First-principles data

## barium aluminum niobate [Fm-3m]
HSE06 results
calculated lowest direct bandgap: 4.48 eV
calculated band gap including spin-orbit coupling: 4.45 eV

## Ba2LuNbO6 [Fm-3m]
HSE06 results
calculated lowest direct bandgap: 4.54 eV
calculated band gap including spin-orbit coupling: 4.50 eV

## lithium zinc antimonide [F-43m]
HSE06 results
calculated lowest direct bandgap: 1.65 eV

## bismuth scandate [R3c]
HSE06 results
calculated lowest direct bandgap: 4.36 eV

## β-hafnium nitride chloride
HSE06 results
calculated lowest direct bandgap: 3.63 eV
expt.: smallest direct gap = 4.0 eV (powder, optical spectroscopy)

## FeAs2 [Pnnm]
r2SCAN results
calculated lowest direct bandgap: 0.68 eV

## sodium zinc antimonide [P6₃mc]
HSE06 results
calculated lowest direct bandgap: 0.69 eV

## RbSrAs [P4/nmm]
HSE06 results
calculated lowest direct bandgap: 1.62 eV
calculated band gap including spin-orbit coupling: 1.45 eV

## elpasolite CLYB
HSE06 results
calculated lowest direct bandgap: 5.28 eV
expt.: band gap = 5.7 eV

## Sc₂KF₇ [Cmmm]
HSE06 results
calculated lowest direct bandgap: 8.39 eV

## KTlO2 [R-3m]
HSE06 results
calculated lowest direct bandgap: 2.22 eV
density: 7.32 g/cm^3
ΔE vs. competing phases: -102 meV per atom

## ZnHg₃Te₄ [P-43m]
HSE06 results
calculated lowest direct bandgap: 0.49 eV

## GaBe₂CuTe₄ [I-42m]
HSE06 results
calculated lowest direct bandgap: 2.36 eV
calculated band gap including spin-orbit coupling: 1.36 eV
density: 5.52 g/cm^3
ΔE vs. competing phases: 20 meV per atom

## Sr2YBiO6 [Fm-3m]
HSE06 results
calculated lowest direct bandgap: 4.06 eV

## CuNaTe [P4/nmm]
HSE06 results
calculated lowest direct bandgap: 1.70 eV
calculated band gap including spin-orbit coupling: 1.47 eV

## Ca2BiCl [R-3m]
HSE06 results
calculated lowest direct bandgap: 0.97 eV

## potassium hexafluoroaluminate [Fm-3m]
HSE06 results
calculated lowest direct bandgap: 8.71 eV

## KSbS₂ [R-3m]
HSE06 results
calculated lowest direct bandgap: 1.97 eV
expt.: KSbS2 (C2/c): band gap = 1.67 eV (polycrystal, 300 K, database entry flagged as not calculated)

## elpasolite Cs2LiYCl6 [Fm-3m]
HSE06 results
calculated lowest direct bandgap: 6.33 eV
expt.: band gap = 7.5 eV (estimate from optical spectroscopy)

## Zn3BeSe4 [P-43m]
HSE06 results
calculated lowest direct bandgap: 3.05 eV